DFT results

DFT-PBEsol gives tetragonal Al₃SbAs₂ (space group I-4m2, no. 119) (remark: doubtful) an average ε_∞ of 10.72, an isotropic average of the lattice thermal conductivity tensor at room temperature of 31.68 W/m·K, a lattice thermal conductivity κ_⊥ (normal to c) at room temperature of 36.49 W/m·K, an average lattice thermal conductivity of the isotopically pure crystal at room temperature of 32.09 W/m·K and a static refractive index n(0) averaged over directions of 3.274.

GFN1-xTB (tight binding) predicts that tetragonal Ge₂SiC (space group P-4m2, no. 115) (+3% (001) biaxial strain) has a volume of 18.5 A^3/atom.

PBEsol+D3(BJ) gives rock-salt NaBr (space group Fm-3m) (+3% biaxial strain in the (111) plane, other dimensions held) an elastic strain energy of 6.690 meV/atom and a mean biaxial stress (tension positive) of 1.493 GPa.

DFT-r2SCAN gives 6H-SiC (space group P63mc) (started as P63mc) a volume of 10.3 A^3/atom. As measured, SiC (P63mc) has a volume of 10.36 Å³/atom (6-layer polytype, diffraction).

DFT-r2SCAN predicts that tetragonal TaRuNiAl (space group P4mm, no. 99) has a formation energy from the elements of -0.48 eV/atom.

DFT-r2SCAN gives hcp zinc metal a ρ_0λ within the basal plane of 11.84 10⁻¹⁶ Ω m² and an out-of-plane (c-axis) ρλ product of 6.982 10⁻¹⁶ Ω m².

DFT-PBEsol gives delafossite copper(I) aluminate (space group R-3m, no. 166) a VRH shear modulus G of 82.16 GPa, an E_VRH of 214.3 GPa, an elastic constant C11 of 301.2 GPa, an elastic constant C12 of 77.15 GPa and an elastic constant C13 of 94.45 GPa.

DFT-PBEsol gives rutile stannic oxide (uniaxial [001] strain of +0.5%) a length of lattice vector a of 4.764 Å, a c-axis length of 3.233 Å, a theoretical density of 6.821 g cm⁻³, an average nearest-neighbor distance of 2.065 Å, a minimum first-shell distance around O of 2.065 Å and a longest O bond length in the first coordination shell of 2.077 Å. Measurements on unstrained SnO2 (cassiterite, P42/mnm) find a density of 7 g/cm³ (synthetic). Measurements on unstrained SnO2 (rutile, P42/mnm) find a = 4.737, c = 3.186 Å (diffraction).

DFT-r2SCAN gives AlBP2 (space group P-4m2) (at 20 GPa) a volume of 13.9 A^3/atom.

DFT-r2SCAN predicts that cubic cesium strontium chloride (space group Pm-3m, no. 221) (fixed CsCdCl₃ cell) has a conduction-band effective mass of 0.53 mₑ.

DFT-PBE predicts that cubic RbW (space group Pm-3m, no. 221) has a volume of 26.6 A^3/atom.

DFT-PBEsol predicts that hexagonal ScOs₂ (space group P6₃/mmc, no. 194) has an elastic constant C33 of 323.6 GPa, an elastic constant C44 of 68.59 GPa, a Poisson's ratio (Voigt–Reuss–Hill average) of 0.378, an isotropic aggregate V_P of 4.920 km/s, an isotropic aggregate V_S of 2.177 km/s and a Debye characteristic temperature from elastic data of 288.6 K. Measurements on it find a Debye temperature of 319 K (hexagonal Laves C14, MgZn2-type, calorimetric, low-temperature heat capacity).

BLYP predicts that scheelite-type HfSiO4 (space group I41/a) has a volume of 10.2 A^3/atom. When HfSiO4 (I41/amd) is measured, the volume is 10.73 Å³/atom (diffraction).

DFT (LDA) gives face-centered cubic technetium a K_0 of 340 GPa. Measurements on Tc (hcp, P63/mmc) find a bulk modulus of 281 GPa (polycrystal, 298 K).

DFT-PBEsol predicts that trigonal HfSiC₂ (space group P3m1, no. 156) (+0.8% (0001) biaxial strain) has an isotropic aggregate V_S of 2.927 km/s and a Debye characteristic temperature from elastic data of 414.3 K.

DFT-PBEsol predicts that cubic VFeP (space group F-43m, no. 216) (remark: doubtful: the gap is so narrow that the bands may be inverted) has a conduction-band effective mass of 0.42 mₑ.